DFT results

1. Y2SSe2 in P-6m2: MACE-MPA-0 (machine-learned potential) B0 47 GPa
2. CoNiSi4 in R-3m, no. 166, under biaxial strain of -1% in the (10-10) plane: PBEsol cell volume per atom 13 Å³ per atom
3. rutile germania, rutile-type starting structure: PBE+D3(BJ) calculated smallest direct gap 1.423 eV [experimental value: band gap = 4.68 eV (rutile, 10 K, optical absorption)]
4. cubic gallium arsenide: PBE+D3(BJ) cell volume per atom 23 Å³ per atom [experimental value: volume = 22.59 Å³/atom (diffraction)]
5. SbVSe4, 2D form: RPBE work function Φ 5.3 eV
6. HfZrTiSe6, sheet, -1.2% biaxial strain in its plane: vdW-DF-cx (remark: doubtful) D(E) averaged from about 0.2 eV below to about 0.2 eV above EF 0.146 states/eV per atom
7. h-boron nitride in P63/mmc, no. 194: rev-vdW-DF2 me* 0.52 m_0
8. Sc2LaAlO6 in R3, no. 146, pressure: 6 GPa: PBE calculated VBM–CBM gap 4.3 eV
9. MgCd2SeTe2 in Cm, no. 8, +3% axial strain in the [010] direction: PBEsol (remark: without LO-TO splitting) ω_max(Γ) 275 cm⁻¹
10. KBaI3 in R-3, no. 148: r2SCAN cell volume per atom 53 Å³ per atom
11. PtNi3SiGe3 in Pm: PET-OMat-S (machine-learned potential) cell volume per atom 14 Å³ per atom
12. In4Al2N4AsP in Cm, no. 8: PBEsol cell volume per atom 17 Å³ per atom
13. vanadium dioxide(B), +2.25% shear, axes [010] and [100]: PBE nearest-neighbor distance averaged over all atoms 1.815 Å, shortest O–neighbor distance in the first coordination shell 1.700 Å, first-shell O bond distance (max.) 2.110 Å
14. TiSi2N4 in Pm, at 10 GPa: PBEsol (remark: doubtful) harmonic mean of the directional hole effective masses 1.316 m_0
15. CdZnTe2 in R3m: bond-order (force field) (remark: without LO-TO splitting) ω_max(Γ) 226 cm⁻¹
16. CdHgTe2 in P3m1, no. 156, under biaxial strain of +2% in the (0001) plane: PBEsol lowest zone-center optical phonon frequency (negative if imaginary) 23.11 cm⁻¹
17. orthorhombic tridymite (silica) in C2221, no. 20: PET-MAD-S 1.6 (machine-learned potential) cell volume per atom 15 Å³ per atom [experimental value: volume = 15.08 Å³/atom (diffraction)]
18. cadmium diphosphide (CdP2) in I4122, no. 98, +1.5% shear, axes [110] and [001]: PBE0@PBE calculated smallest direct gap 2.729 eV [experimental value: unstrained CdP2 (P43212): band gap = 2.06 eV (single crystal, 300 K)]
19. Pt3CdO6 in Cmmm, no. 65: PBEsol (remark: doubtful: the gap is so narrow that the bands may be inverted) me* 1.81 m_0
20. InGaSeTe in P-6m2, no. 187, under biaxial strain of +0.5% in the (0001) plane: PBE+D3(BJ) unit-cell edge length a 4.065 Å, lattice parameter c 16.64 Å, crystallographic density Dx 5.454 g/cm3, nearest-neighbor distance averaged over all atoms 2.649 Å, shortest Se–neighbor distance in the first coordination shell 2.567 Å, first-shell Se bond distance (max.) 2.567 Å
21. rutile tin dioxide: MS2 calculated VBM–CBM gap 1.0 eV [experimental value: band gap = 3.6 eV (n-type)]
22. thiospinel CuCr4FeS8: LDA D(E) averaged from about 0.4 eV below to about 0.4 eV above EF 0.378 states/eV per atom, spin polarisation of the electronic states near the Fermi level 68.36 %, maximum site-projected spin moment 2.832 μB [experimental value: ordered moment = 3.06 μB (powder, for Fe, neutron diffraction)]
23. ScInN2 in R-3m, no. 166, under biaxial strain of -1.2% in the (0001) plane: mBJ calculated VBM–CBM gap 2.7 eV
24. VMoN2 in P-6m2, no. 187, under biaxial strain of -1% in the (0001) plane: PBEsol D(E) averaged from about 0.2 eV below to about 0.2 eV above EF 0.502 states/eV per atom, E_strain 4.167 meV atom⁻¹, mean in-plane stress σ∥ (positive = tensile) -7.440 GPa
25. RuCu9Al2 in P-3m1, no. 164, pressure: 5 GPa: LDA D(E) averaged from about 0.4 eV below to about 0.4 eV above EF 0.463 states/eV per atom
26. Mo4STe7 in Pm: LDA calculated VBM–CBM gap 0.5 eV
27. AgMo3 in P4/mmm: EAM (force field) (remark: doubtful: it relaxed to a cell whose proportions differ from the given one's by over 8%) elastic tensor component C44 103.0 GPa, ν_VRH 0.305, speed of sound (longitudinal, polycrystalline) 5.747 km/s, vt (polycrystal) 3.046 km/s, Debye temperature (elastic) 400.6 K
28. cesium dihydrogen arsenate (CsH2AsO4) in P21, no. 4: PBE polycrystalline shear modulus in the Voigt-Reuss-Hill approximation 7.24 GPa, E_Hill 19.05 GPa, ν_VRH 0.315, speed of sound (longitudinal, polycrystalline) 2.838 km/s, vt (polycrystal) 1.474 km/s
29. CdZnSeTe in P3m1, no. 156, +1.6% axial strain in the [11-20] direction: Stillinger-Weber (force field) E_strain 1.329 meV atom⁻¹, axial stress under uniaxial loading (tensile positive) 0.970 GPa
30. Hg4Zn4S7Se in P3m1, -4.5% uniaxial strain along [0001], other dimensions held: PBE (remark: without LO-TO splitting) ω_max(Γ) 336 cm⁻¹
31. hcp lithium metal, uniaxial strain ∥ [11-20]: +2%, transverse dimensions constant: PET-MAD-S 1.6 (machine-learned potential) (remark: without LO-TO splitting) ω_max(Γ) 297 cm⁻¹
32. NbMoN2 in Pmm2, no. 25: rSCAN D(E) averaged from about 0.2 eV below to about 0.2 eV above EF 0.382 states/eV per atom